| Formula | Space group | System | Theory | Remark | Result | experiment |
|---|---|---|---|---|---|---|
| KTaO₃ | Pm3̄m | - | HSE06 | - | calculated largest eigenvalue gap in the neighborhood of the Fermi level 3.586 eV; calculated energy of the lowest unoccupied state relative to the highest occupied state 3.586 eV | band gap = 3.6 eV (n-type) |
| KAuCl₂ | P6₃/mmc | Te replacing Cl, site fraction 1/16 | DD-r2SCANH | doubtful | calculated largest eigenvalue gap in the neighborhood of the Fermi level 3.338 eV | - |
| chalcopyrite CuAlSe₂ | - | - | HSEsol | - | calculated largest eigenvalue gap in the neighborhood of the Fermi level 2.246 eV; calculated energy of the lowest unoccupied state relative to the highest occupied state 2.246 eV | band gap = 2.7 eV (chalcopyrite, direct) |
| Cd₂HgZnSe₄ | Amm2 | Sb replacing Cd, site fraction 1/8 | HSE06 | - | calculated largest eigenvalue gap in the neighborhood of the Fermi level 1.104 eV; calculated energy of the lowest unoccupied state relative to the highest occupied state 0.000 eV | - |
| GeSi₄O₁₀ | Cm | - | HSE06 | - | calculated largest eigenvalue gap in the neighborhood of the Fermi level 7.017 eV; calculated energy of the lowest unoccupied state relative to the highest occupied state 7.017 eV | - |
| CuBiHfS₄ | Imma | neutral Hf on the Bi site, periodic cell with 28 atoms | HSE06 | - | calculated largest eigenvalue gap in the neighborhood of the Fermi level 1.198 eV; calculated energy of the lowest unoccupied state relative to the highest occupied state 0.000 eV | - |
| CuSiO₃ | P2₁/m | Hf replacing Cu, site fraction 1/6 | optPBE-vdW | not the ground state | calculated largest eigenvalue gap in the neighborhood of the Fermi level 1.133 eV; calculated energy of the lowest unoccupied state relative to the highest occupied state 0.000 eV | undoped CuSiO3 (dehydrated dioptase, R-3): band gap = 3.52 eV (powder, 300 K, UV-VIS reflectance) |
| VNbO4 | C2/c | - | HSE06 | doubtful | calculated largest eigenvalue gap in the neighborhood of the Fermi level 1.772 eV | - |